Ge3Si5 [P3m1] / PBEsol / calculated smallest direct gap: 0.506 eV
Sn3Ge5 [Pm], +1.5% shear strain between [100] and [010] / PBE / energy difference ΔE with respect to the unstrained lattice: 0.531 meV/atom / shear stress: 0.436 GPa
Sn3PtS6Se2 [Cm], at p = 3 GPa / HSE06@PBE / calculated smallest direct gap: 1.435 eV
CdHgZn2S4 [P3m1], under biaxial strain of +2% in the (0001) plane / HSE06@PBE / calculated band gap Eg: 1.68 eV
TaSi5C6 [P3m1] / GFN1-xTB (tight binding) / cell volume per atom: 11.7 Å3/atom
Li2H2SeO5 [P21] / PBEsol / cell volume per atom: 11.2 Å3/atom [experiment: volume 11.30 Å³/atom (293 K, diffraction)]
AlB2N3 [R-3c] / LDA (remark: doubtful: it includes the strain energy of another functional's geometry) / enthalpy of formation: -1.28 eV per atom
Cu2In2S3Se [C2], uniaxial strain ∥ [010]: -0.5% / PBEsol / lowest q = 0 optical phonon frequency ν_opt (minus sign if imaginary): 66.37 cm⁻¹
In2Ga2PAs3 [Cm] / SevenNet-0 (machine-learned potential) / enthalpy of formation: -0.27 eV per atom
Ag2CuSn [Pmm2], under biaxial strain of -1% in the (001) plane / PBE (remark: doubtful: the k-mesh, or the interpolation on it, may be too coarse) / mean density of states in a window of roughly ±0.2 eV centred on EF: 0.290 states/eV per atom
ordered In0.2Al0.8P [R3m] / PBEsol / conduction-band effective mass: 0.34 m₀
lithium hexafluoromanganate(IV) [Cmmm] / r2SCAN (remark: doubtful: it includes the strain energy of another functional's geometry) / ΔE vs. P42/mnm order: 111.6 meV/atom